optB88-vdW predicts that Lu4Ti3O12 (R-3) (-2% biaxial strain in the (0001) plane) (remark: doubtful) has a conduction-band effective mass of 1.61 m_0.
PET-MAD-S 1.6 (machine-learned potential) predicts that a free-standing 2D crystal of GeSnTe<sub>2</sub> (+1% biaxial strain in its plane) (remark: doubtful: it relaxed to a cell whose proportions differ from the given one's by over 8%) has an E(ε) − E(0) of 1.303 meV/atom and a mean in-plane 2D stress (positive = tensile) of 0.402 N/m.
DFT (PBEsol) gives CoFe<sub>7</sub> (P2/m) (-2% uniaxial strain along [010]) a longest center-to-vertex distance in the Co coordination polyhedron of 2.431 Å and a strain averaged over the two transverse directions of 0.626 %.
PBE0 predicts that Al<sub>4</sub>BiP<sub>2</sub>Sb (Pmm2) (+2.4% uniaxial strain along [010]) has a computed band-gap energy of 1.43 eV.
PET-OMat-S (machine-learned potential) predicts that MoO<sub>12</sub>W<sub>3</sub> (I4mm) (+1.6% uniaxial strain along [001]) has a cell volume per atom of 14.5 Å^3/atom.
DFT (PBEsol) gives BiCdO<sub>6</sub>V (P-1) a hole effective mass (harmonic mean over directions) of 1.456 m_0.
DFT (PBE) predicts that fcc iridium has a C<sub>44</sub> of 258.0 GPa, a ν<sub>H</sub> of 0.239, an aggregate compressional wave velocity V<sub>P</sub> of 5.420 km/s, a transverse acoustic velocity v<sub>T</sub> in polycrystalline form of 3.174 km/s and a Debye temperature (elastic) of 429.4 K. In experiments on it, the C44 is 270 GPa (0 K), the Poisson's ratio is 0.26, the longitudinal speed of sound is 5285 m/s (polycrystal, 293 K), the transverse speed of sound is 3050 m/s (fcc) and the Debye temperature is 420 K (calorimetric, fit of specific heat).
DFT (PBEsol) predicts that AlGa<sub>2</sub>GdO<sub>6</sub> (R3) (on the lattice of InGa2AlO6) has a maximum local spin moment of 6.774 Bohr magnetons.
HSE06 hybrid DFT gives WSSe (P3m1) a computed band-gap energy of 0.00 eV. Experimentally, WSSe (R3m) has an optical gap of 1.77 eV (film, 1 layer, 295 K, micro-photoluminescence peak).
SevenNet-l3i5 (machine-learned potential) predicts that BiSbTe<sub>3</sub> (C2) (remark: doubtful: it relaxed to a cell whose proportions differ from the given one's by over 8%) has a formation energy of -0.09 eV atom⁻¹.
r2SCAN meta-GGA gives GdInN<sub>2</sub> (R-3m) (+1% biaxial strain in the (0001) plane) a magnetic moment per atom of 1.75 μ_B/atom.
DFT-LDA predicts that Ge<sub>3</sub>Si<sub>3</sub>Sn<sub>2</sub> (P3m1) (at 4 GPa) has a cell volume per atom of 22.2 Å^3/atom.
r2SCAN meta-GGA predicts that thenardite (Na2SO4) (Fddd) (+4.5% biaxial strain in the (001) plane, other dimensions held) has a computed lowest direct bandgap of 5.439 eV.
r2SCAN meta-GGA predicts that Cr<sub>2</sub>O<sub>5</sub>Se (C2/m) has a magnetic moment per atom of 0.00 μ_B/atom.
r2SCAN meta-GGA gives MoO<sub>8</sub>TaV (Cm) (+2% uniaxial strain along [001], other dimensions held) a conduction-band effective mass of 1.31 m_0.
TPSS predicts that FeHS<sub>2</sub> (Pnnm) has a N(E) within ~0.2 eV of E<sub>F</sub> of 0.284 states/eV per atom, a spin polarization near the Fermi level of 21.69 % and a maximum local spin moment of 0.652 Bohr magnetons.
DFT (PBE) predicts that CrHf<sub>2</sub>N<sub>4</sub>Ti (P2/m) has a ρ of 10.19 g/cm3, a mean nearest-neighbour (NN) spacing of 2.171 Å, an a of 5.255 Å, a b of 3.140 Å, a lattice parameter c of 5.398 Å and a lattice angle β of the conventional cell of 110.2 degrees.
GFN1-xTB (tight binding) gives fcc copper an aggregate compressional wave velocity V<sub>P</sub> of 3.649 km/s, a transverse acoustic velocity v<sub>T</sub> in polycrystalline form of 1.681 km/s and a Debye temperature (elastic) of 234.1 K. Measurements on it find a longitudinal speed of sound of 4.76 km/s (fcc), a transverse speed of sound of 2.33 km/s (polycrystal) and a Debye temperature of 340 K (approximate).
DFT (PBEsol) predicts that LiCrTiO4 (Imma) (+1.6% biaxial strain in the (010) plane) has a maximum local spin moment of 2.604 Bohr magnetons, an E(ε) − E(0) of 3.558 meV/atom and an average in-plane stress (σ<sub>xx</sub> + σ<sub>yy</sub>)/2 (tensile > 0) of 3.918 GPa.
DFT (PBEsol) gives AlAs<sub>4</sub>GaIn<sub>2</sub> (Pmm2) (-0.8% biaxial strain in the (100) plane) an a of 4.180 Å, a b of 8.246 Å, a lattice parameter c of 5.830 Å, a ρ of 5.173 g/cm3, a mean nearest-neighbour (NN) spacing of 2.503 Å and a shortest In nearest-neighbour distance of 2.598 Å.
DFT-LDA predicts that CdSSe4 (Pmn21) (+1.6% uniaxial strain along [100], other dimensions held) has a conduction-band effective mass of 0.38 m_0.
DFT-LDA gives S<sub>2</sub>Se<sub>2</sub>TaW (P3m1) a formation energy of -0.93 eV atom⁻¹.
DFT (PBE) gives Ag<sub>6</sub>BrClCr<sub>2</sub>O<sub>8</sub> (P4mm) (-1% uniaxial strain along [100]) a computed lowest direct bandgap of 1.260 eV.
r2SCAN+D3(BJ) predicts that Br<sub>2</sub>CdHgI<sub>2</sub> (P-4m2) has a computed band-gap energy of 1.62 eV.
DFT (PBE) predicts that Al<sub>2</sub>LaLuO<sub>6</sub> (I-42m) (+0.75% biaxial strain in the (001) plane) has a cell volume per atom of 10.7 Å^3/atom.
DFT (PBEsol) predicts that NaPdPSe4 (I4/mcm) (-1% biaxial strain in the (100) plane) has a conduction-band effective mass of 0.38 m_0.
DFT (PBEsol) gives AlBN<sub>2</sub> (Pmn2<sub>1</sub>) a cell volume per atom of 8.0 Å^3/atom.
optB86b-vdW predicts that copper(I) chloride (Pm-3m) (remark: doubtful: it includes the strain energy of another functional's geometry) has an E − E(I41/amd) of 373.0 meV/atom.
r2SCAN+D3(BJ) predicts that InGa2Al2As5 (I-4m2) has a conduction-band effective mass of 0.09 m_0.
PET-OMat-S (machine-learned potential) predicts that CoNi3 (R-3m) (-1.5% uniaxial strain along [0001], other dimensions held) has an E(ε) − E(0) of 2.958 meV/atom and a uniaxial stress σ (positive in tension) of -5.981 GPa.
PBE+D3(BJ) gives hexagonal zinc sulfide a computed band-gap energy of 2.16 eV. In the lab, ZnS (P63mc) shows a band gap of 3.91 eV (2H, 2 K, gap at Gamma).
DFT (PBEsol) gives CN<sub>3</sub>V<sub>4</sub> (Pm-3m) (-1.2% uniaxial strain along [001]) a cell volume per atom of 8.5 Å^3/atom.